First-principles data

Compound, Space group, Case, Functional, Remark, Result, lab value
Ti2SiPTe2, P-4m2, -, optB88-vdW, -, electronic DOS in a window of about ±0.2 eV centered on the Fermi energy 0.340 states/eV per atom, -
Ag4Au3Sr2, #69, -, optB88-vdW, -, electronic DOS in a window of about ±0.2 eV centered on the Fermi energy 0.339 states/eV per atom, -
Cd6SSeTe4, #8, -, vdW-DF2, -, hole effective mass (harmonic mean over directions) 0.285 m_0; Voigt–Reuss–Hill shear modulus 7.86 GPa; Hill Young's modulus EH 20.79 GPa; Hill-averaged Poisson ratio 0.323; longitudinal acoustic velocity (polycrystalline average) 2.490 km s⁻¹, -
AgAl8Ni6Rh, #65, -, GGA-PBEsol, -, volume per atom 12.4 Å3/atom, -
AgAu, #221, -, HSE06, -, electronic DOS in a window of about ±0.2 eV centered on the Fermi energy 0.241 states/eV per atom; relative total energy (I41/amd phase taken as zero) 49.49 meV atom⁻¹, -
AlGaIn5P7, #160, -, r²SCAN, -, calculated direct band gap 1.023 eV, -
Ni3Zn, I4/mmm, -, GGA-PBEsol, -, transverse sound velocity vt of the polycrystalline aggregate 2.915 km s⁻¹; elastic Debye temperature θD 438.8 K, -
Ca3N6W2, #139, (001) plane strained biaxially by +2%, r²SCAN, -, electronic DOS in a window of about ±0.4 eV centered on the Fermi energy 0.077 states/eV per atom; total energy per atom referenced to zero strain 11.72 meV atom⁻¹; mean in-plane normal stress in the tension-positive convention 7.048 GPa, -
alpha-Cr, -, -, GGA-PBEsol, -, volume per atom 11.1 Å3/atom, volume = 11.99 Å³/atom (diffraction)
FeMn4Pt3, #47, -, GGA-PBEsol, -, volume per atom 13.6 Å3/atom, -
Br2CsCu, #129, -, PBEsol+D3(BJ), -, elastic stiffness coefficient c44 -1.43 GPa, -
Mg2Pb3S2Se3, #44, "ε_[100] = -0.75%, uniaxial", r²SCAN, -, volume per atom 25.0 Å3/atom, -
Cl6GeMn2, #12, -, r²SCAN, doubtful, electron effective mass m* 1.73 m_0, -
Al3GaN3Sb, #8, -, HISS, -, volume per atom 15.6 Å3/atom, -
perovskite O3RuY, -, -, WC, -, calculated E_gap 0.00 eV, band gap = 0.07 eV (temperature dependence of resistivity)
S4Se2Sn2Ti, #12, -, HSE06+D3(BJ), doubtful: it includes the strain energy of another functional's geometry, E_f -0.78 eV per atom, -
YSc2ZnN, P4/mmm, -, HSE06, without LO-TO splitting, highest optical phonon frequency at Γ 451 cm-1, -
MnTe, #87, keeping the NiTe lattice, PBEsol+DMFT, -, largest long-lived d-shell local moment in the paramagnetic state 3.275 Bohr magnetons; largest unscreened (instantaneous) d-shell local moment 3.476 Bohr magnetons, -
Ge2Si, #194, -, r²SCAN, -, E_f 0.65 eV per atom, -
TiMo5NiPt, Pmm2, -, BEEF-vdW, -, electronic DOS in a window of about ±0.2 eV centered on the Fermi energy 1.160 states/eV per atom, -
Zn3GeS4, Pmm2, -, HSE06, -, electron effective mass m* 0.54 m_0, -
BBrClI, #11, (010) plane strained biaxially by -0.5%, GW (G0W0 from HSE06), -, calculated E_gap 6.58 eV, -
Co2IrRhTa4, #38, keeping the Zr4IrRhCo2 lattice, HISS, -, calculated E_gap 0.00 eV, -
ordered Cd0.6Mg0.4Se0.6Te0.2S0.2, #8, -, BEEF-vdW, -, electron effective mass m* 0.14 m_0, -